First-principles data

Compound & Space group & System & Functional & Average volume per atom [Å³/atom] & experiment \\
\hline
C1 Nb1 Ti1 & P3m1, trigonal & - & PET-MAD-S 1.6 (machine-learned potential) & 13.6 & - \\
rock salt NaF & - & - & PBE+D3 & 12.7 & volume = 12.49 Å³/atom (341 K, diffraction) \\
Ga1 In1 N2 & I$\bar{4}$2d, tetragonal & - & rev-vdW-DF2 & 13.8 & - \\
Mg2 O3 Zn1 & P$\bar{3}$m1, trigonal & - & SevenNet-l3i5 (machine-learned potential) & 9.8 & - \\
stannite Cu2ZnGeSe4 & I-42m & - & DFT-LDA & 20.7 & volume = 21.73 Å³/atom (diffraction) \\
As3 B4 N1 & P$\bar{4}$3m, cubic & - & DFT (PBE) & 11.7 & - \\
defect chalcopyrite HgGa2S4 & I-4 & - & PET-OMAD-S (machine-learned potential) & 22.2 & volume = 22.21 Å³/atom (diffraction) \\
zinc blende GaAs & - & -1.2% uniaxial strain along [110] & GFN1-xTB (tight binding) & 23.9 & unstrained GaAs (F-43m): volume = 22.59 Å³/atom (diffraction) \\
rutile-type OsO$_{2}$ & - & - & DFT (PBEsol) & 10.6 & volume = 10.75 Å³/atom (diffraction) \\
N2 Si1 Zn1 & R$\bar{3}$m, rhombohedral & +2% biaxial strain in the (11-20) plane & DFT (PBEsol) & 8.8 & - \\
Au1 C1 Sc1 & P6$_{3}$mc, hexagonal & - & PET-OMat-S (machine-learned potential) & 15.3 & - \\
rock salt ZrN & Fm$\bar{3}$m, cubic & - & PET-OMAD-S (machine-learned potential) & 11.8 & volume = 11.99 Å³/atom (diffraction) \\